Formula & Symmetry & System & Theory & Remark & Result & experiment \\
\hline
Sr2YbH2Cl2F2 & Cmce, no. 64 & - & r2SCAN meta-GGA & - & calculated minimum direct energy gap 0.16 eV & - \\
LaMnF6 & P21/c, no. 14 & - & r2SCAN+U & - & E_form -3.6 eV atom⁻¹ & - \\
boron subarsenide (B6As) & - & - & HSE06 hybrid DFT & - & calculated minimum direct energy gap 3.55 eV & B6As (R-3m): smallest direct gap 3.46 eV (film, room-temperature spectroscopic ellipsometry) \\
Cs6Ba2CaI12 & R-3, no. 148 & (10-11)-oriented surface & r2SCAN meta-GGA & - & γ_surf 0.1 J/m2 & - \\
CoPd2In3 & P-3m1, no. 164 & - & DFT (PBEsol) & - & bulk modulus 137 GPa & - \\
Co3Si5 & P-4n2, no. 118 & - & r2SCAN meta-GGA & the magnetic order is undecided & maximum magnetic moment on an individual atom 0.26 μ_B; magnetization 0.06 T; Fermi-level spin polarization magnitude 15 %; magnetic energy difference ΔE = E_other − EFM (lowest-energy other order) 0.0 meV per magnetic atom & - \\
Lu2NiO4 & Pnma, no. 62 & - & r2SCAN+U & - & calculated band gap Eg 3.6 eV & - \\
Ag4CdFe2SnO8 & C2/m & - & r2SCAN meta-GGA & - & maximum magnetic moment on an individual atom 3.92 μ_B; magnetization 0.00 T; magnetic energy difference ΔE = E_other − EFM (lowest-energy other order) -48 meV per magnetic atom & - \\
ZnGeSiO5 & P-1, no. 2 & - & r2SCAN meta-GGA & - & crystallographic density Dx 4.95 g/cm^3; E_hull (compound itself excluded from the hull) 49 meV atom⁻¹; cohesive energy 5.22 eV atom⁻¹ & - \\
MnFeF6 & C2/c & - & HSE06 hybrid DFT & - & E_form -2.7 eV atom⁻¹ & - \\
CaAlO2 & Pc, no. 7 & - & r2SCAN meta-GGA & - & volume 13 A^3/atom & - \\
Na2Li2Mn2P2S & I4mm & (100) surface & r2SCAN meta-GGA & - & γ_surf 0.8 J/m2 & - \\
Pd2VF7 & P42/mnm, no. 136 & - & r2SCAN+U & - & total magnetic moment per atom 0.0 μB per atom & - \\
BaIr2 & P4332, no. 212 & - & r2SCAN meta-GGA & - & E_form -0.4 eV atom⁻¹ & - \\
AlHTe & P21/c, no. 14 & - & r2SCAN+rVV10 & - & E_form -0.3 eV atom⁻¹ & - \\
Li3InP2 & I-42d, no. 122 & - & r2SCAN meta-GGA & - & elastic shear modulus 38 GPa; Young's modulus 90 GPa & - \\